AlC2W3 (space group P6_3/mmc, No. 194) (+2.25% shear strain between [11-20] and [0001]) was studied in LDA, where its calculated band gap equals 0.00 eV. Within GGA-PBEsol, LiI (lithium iodide) (space group Fm-3m, No. 225) (at 3 GPa) is found to have a calculated band gap of 4.30 eV. As measured, LiI (Fm-3m) at ambient pressure has a band gap of 5.9 eV. O2SeSrTa (space group P4/mmm, No. 123) was studied in LDA, where its calculated band gap equals 0.00 eV. Pb2SbI (space group P3m1) was studied in SCAN, where its calculated band gap equals 0.24 eV. Within LDA, CsPbI3 (cesium lead iodide) (space group Pm-3m, No. 221) (on the lattice of CsPbBr3) (remark: doubtful: the gap is so narrow that the bands may be crossed or inverted) is found to have a calculated band gap of 0.07 eV. Within GW (G0W0@PBE), Ge4SSe3 (space group Pm, No. 6) (+1% biaxial strain in the (001) plane) is found to have a calculated band gap of 1.28 eV. In experiments on GeS0.25Se0.75 (alloy, Pnma), the band gap is 1.27 eV (nanostructure, diffuse reflectance). A sheet of Sb4Se3Te3 was studied in LDA, where its calculated band gap equals 0.24 eV. Co8NbTiW2 (space group R3m, No. 160) was studied in PBE+rVV10L, where its calculated band gap equals 0.00 eV. Ge3Si2Sn (space group Imm2, No. 44) (+1% uniaxial strain along [001]) was studied in HSE06@PBE, where its calculated band gap equals 0.82 eV. Bi2O3 (bismuth oxide) (space group R-3c, No. 167) (on the lattice of Tl2O3) was studied in GGA-PBE, where its calculated band gap equals 1.68 eV. Measurements on unstrained Bi2O3 (α) find a band gap of 2.85 eV (indirect). Mo2SSe3 (space group P-3m1) (P-3m1 order with 5% unlike pairs) was studied in HSE06, where its calculated band gap equals 0.90 eV. Within r2SCANh, BiGeSbTe4 (space group R-3m, No. 166) (at 8 GPa) is found to have a calculated band gap of 0.00 eV. In the lab, BiGeSbTe4 (trigonal, R-3m) at ambient pressure shows a band gap of 0.2 eV. Within WC, Ba2MoNiSe6 (space group Fm-3m, No. 225) is found to have a calculated band gap of 0.00 eV. Within HSEsol, S4SnTi (space group P-3m1, No. 164) is found to have a calculated band gap of 0.96 eV. Within GGA-PBEsol, Ag3Au3Sb2 (space group P-6m2, No. 187) is found to have a calculated band gap of 0.00 eV. NaGe2N3 (space group Cmc21) was studied in r2SCAN+D3(BJ)-ATM, where its calculated band gap equals 3.15 eV. Within GGA-PBE, Hf2P (space group P-62m, No. 189) (+1.5% biaxial strain in the (0001) plane) is found to have a calculated band gap of 0.00 eV. Within LAK, Sr3Mn2O8 (space group R-3m) is found to have a calculated band gap of 1.71 eV. Within LDA, GePt4Si3 (space group P2_1/m, No. 11) is found to have a calculated band gap of 0.00 eV. Mg2PbSeTe2 (space group Imm2, No. 44) (+1% uniaxial strain along [010]) was studied in HSE06@PBE, where its calculated band gap equals 1.81 eV. Within vdW-DF, Ag3LiS2 (space group Ibam, No. 72) (+1.5% uniaxial strain along [100]) is found to have a calculated band gap of 1.99 eV. Within GGA-PBE, a two-dimensional crystal of BiLaOS2 (-1.6% biaxial strain in its plane) is found to have a calculated band gap of 0.93 eV. BeHg4SeTe4 (space group R3m, No. 160) was studied in PBEsol0, where its calculated band gap equals 0.63 eV. anti-Ruddlesden-Popper Sr4Sb2O (space group I4/mmm) was studied in HSE06@PBE, where its calculated band gap equals 1.69 eV. Mg2TiGeO6 (space group R3) (-0.8% biaxial strain in the (10-10) plane) was studied in GGA-PBE, where its calculated band gap equals 3.19 eV. Within GGA-PBE, KLaO6Ti2 (space group Amm2, No. 38) (at 8 GPa) is found to have a calculated band gap of 1.94 eV. Within HSE06@PBE, Pb3S2Se (space group I4/mmm) (+1.5% uniaxial strain along [001], other dimensions held) is found to have a calculated band gap of 0.77 eV. Within PBE+D3(BJ), Cu2In (space group Amm2) is found to have a calculated band gap of 0.00 eV. Within GLLB-SC, Br6PbRb2Sn (space group P4/m, No. 83) (at 4 GPa) is found to have a calculated band gap of 0.98 eV. AlCaLiP2 (space group Pmmm, No. 47) was studied in GGA-PBE, where its calculated band gap equals 0.00 eV. Within GW (G0W0@PBE), WZ gallium arsenide (+1.5% biaxial strain in the (0001) plane) is found to have a calculated band gap of 0.96 eV. Experimentally, GaAs (phase not stated) has a band gap of 1.42 eV (approximate, undoped). HfO4Sn (space group P-4m2, No. 115) was studied in GW (G0W0@PBEsol), where its calculated band gap equals 3.12 eV.